- AlGaSb₂ [#156]: PET-OMat-S (machine-learned potential) formation energy from the elements -0.14 eV atom⁻¹
- Hf₂CN [#12]: DFT-r2SCAN atomic volume 12.1 Å^3/atom
- Ga₄P₂AsSb [#82]: DFT-PBEsol effective mass of electrons 0.07 mₑ
- indium(II) sulfide, atomically thin sheet, double layer, interlayer rotation 180°, S–S eclipsed across the interface: PBE+D3(BJ) CBM depth below vacuum 4.64 eV
- NaLiSe₂ [#156]: PET-OMAD-S (machine-learned potential) formation energy from the elements -0.82 eV atom⁻¹
- Sr₂TiRuO₆ [#123]: TPSS (remark: doubtful) magnetic moment 0.03 μB per atom
- CdCl2, sheet, two layers, parallel, Cl over Cl: PBE+D3(BJ) VBM depth below vacuum 7.97 eV
- TaVC2 [Imm2]: PET-OMat-S (machine-learned potential) formation energy from the elements -0.21 eV atom⁻¹
- BiSbSeTe2, sheet, two layers, turned 180°, Te over Se: PBEsol+D3 (remark: doubtful) CBM depth below vacuum 4.24 eV
- platinum(IV) selenide, atomically thin sheet, bilayer, 180° twist, Se above subsurface Se: DFT-r2SCAN (remark: doubtful) VBM depth below vacuum 5.17 eV
- WSSe, atomically thin sheet, double layer, interlayer rotation 180°, Se at the W top site: DFT (LDA) (remark: doubtful) VBM depth below vacuum 5.75 eV
- YTaGe₂ [#26]: DFT-r2SCAN crystallographic density D_x 9.077 g/cm³, average nearest-neighbour interatomic distance 2.690 angstrom, length of lattice vector a 3.943 angstrom, b 5.412 angstrom, lattice constant c 7.116 angstrom, average nearest-neighbor distance around Ge (CN = 2) 2.622 angstrom
- GdScO3 [P3m1], 3 + 3 superlattice: rigid-ion Morse (force field) (remark: doubtful: it relaxed to a cell whose proportions differ from the given one's by over 8%) atomic volume 13.7 Å^3/atom; vs observed: GdScO3 (Pnma): volume 12.47 Å³/atom (diffraction)
- BiSbSe₃, atomically thin sheet: DFT (LDA) CBM depth below vacuum 5.28 eV
- Cs₂MgCdBr₆ [#187], periodic 2/2 multilayer: PBE+D3(BJ) (remark: doubtful: it includes the strain energy of another functional's geometry) formation energy from the elements -1.69 eV atom⁻¹
- InAlAs2 [Pmc21]: MACE-MPA-0 (machine-learned potential) atomic volume 26.4 Å^3/atom